First-principles data

1. NaSrRhF6 in P312: DFT-LDA calculated direct band gap 2.093 eV
2. MnS in Cmc21, on the lattice of MnSe: r2SCANh magnetization M 0.00 μB per atom
3. RuCu$_2$Al$_3$ in P4/mmm: PET-OMat-S (machine-learned potential) elastic stiffness coefficient c$_{44}$ 94.67 GPa, Poisson's ratio (Voigt–Reuss–Hill average) 0.278, longitudinal acoustic velocity (polycrystalline average) 6.076 km s⁻¹, speed of sound (shear waves, polycrystal) 3.371 km s⁻¹, Debye characteristic temperature from elastic data 470.4 K
4. rocksaline MgMoN$_2$, -4.5% (10-10) biaxial strain: r2SCAN meta-GGA c-axis length 10.05 Å, volumetric mass density 6.835 g/cm³, ⟨d$_{NN}$⟩ 2.063 Å, d$_{min}$(Mo–first shell) 2.065 Å, longest Mo–X distance (X = first-shell neighbor) 2.134 Å, strain component in the direction normal to (10-10) 2.316 %; vs measured: unstrained MgMoN2 (P63/mmc): a = 2.911, c = 10.55 Å (298 K, diffraction)
5. Ac$_2$Lu$_2$Te$_5$S in Cm, (010) in-plane biaxial strain of -2.4%, no out-of-plane cell relaxation: PET-MAD-S 1.6 (machine-learned potential) energy relative to the unstrained structure 14.50 meV per atom, mean in-plane stress (negative in compression) -3.082 GPa
6. Ag$_2$CdSnS$_3$Se in Cm: WC (remark: doubtful: it includes the strain energy of another functional's geometry) formation energy per atom -0.31 eV atom⁻¹
7. Ca$_2$BiSbO$_6$ in R-3: MACE-MPA-0 (machine-learned potential) Hill shear modulus 57.17 GPa, polycrystalline Young's modulus (Hill) 148.0 GPa, elastic stiffness coefficient c$_{11}$ 222.8 GPa, elastic stiffness coefficient c$_{12}$ 104.7 GPa, elastic stiffness coefficient c$_{13}$ 69.40 GPa, elastic stiffness coefficient c$_{33}$ 166.9 GPa
8. NaSc2NbO6 in R3, #146: GW (G0W0 from HSE06) calculated electronic band gap 6.13 eV
9. CaCu$_2$Al in R-3m: PET-OMAD-S (machine-learned potential) formation energy per atom -0.24 eV atom⁻¹
10. V$_2$Te in P4/nmm: r2SCAN+D3(BJ) electronic density of states near the Fermi level (within about 0.2 eV) 0.834 states/eV per atom
11. Nb$_2$Cr$_3$Mo in R-3m, -1% (0001) biaxial strain: DFT-LDA electronic density of states near the Fermi level (within about 0.2 eV) 1.205 states/eV per atom
12. Au3Ag2In in P-6m2: HSE06 hybrid DFT (remark: without LO-TO splitting) maximum zone-center phonon frequency (no LO-TO splitting) 156 cm⁻¹
13. Cu2InBTe2Se2 in P1, No. 1: r2SCAN+D4 mean atomic volume 22.8 Å^3/atom
14. In$_3$AlNAs$_3$ in Cm: PET-OMat-S (machine-learned potential) formation energy per atom -0.17 eV atom⁻¹
15. CrAu$_3$ in Pm-3m: WC electronic density of states near the Fermi level (within about 0.4 eV) 0.504 states/eV per atom, degree of spin polarisation around E$_F$ 19.85 %, largest atomic spin magnetic moment 3.704 Bohr magnetons
16. HfTi$_2$FeOs$_2$Al$_6$ in Imm2: AM05 formation energy per atom -0.45 eV atom⁻¹
17. Nb$_3$Ta$_2$Mo$_2$ in R-3m: WC electronic density of states near the Fermi level (within about 0.2 eV) 0.955 states/eV per atom
18. YAgTe2 in P-3m1: r2SCAN meta-GGA formation energy per atom -1.09 eV atom⁻¹
19. Ta$_2$Si in I4/mcm, +2.4% axial strain along [100] at fixed cross-section: HSE06 hybrid DFT calculated electronic band gap 0.00 eV; vs measured: unstrained Ta2Si (I4/mcm): band gap 0 eV (metallic, no gap)
20. VCuAu2 in I-4m2: HSE12s (remark: not the ground state) calculated electronic band gap 0.00 eV
21. Cs$_2$Na$_3$LiAsP in Pm: r2SCAN meta-GGA formation energy per atom -0.49 eV atom⁻¹
22. In3Ga2B2P7 in R3m: GFN1-xTB (tight binding) frequency of the lowest Γ-point optical mode (negative values denote imaginary frequencies) 26.23 cm⁻¹
23. Ta$_2$AlC MAX phase in P6$_3$/mmc: HISS calculated electronic band gap 0.00 eV; vs measured: band gap 0 eV (211 MAX phase, a metal, no gap)
24. Ba$_2$Ag$_5$BiSe$_5$S in Cm: HSE06 hybrid DFT (remark: doubtful: it includes the strain energy of another functional's geometry) formation energy per atom -0.84 eV atom⁻¹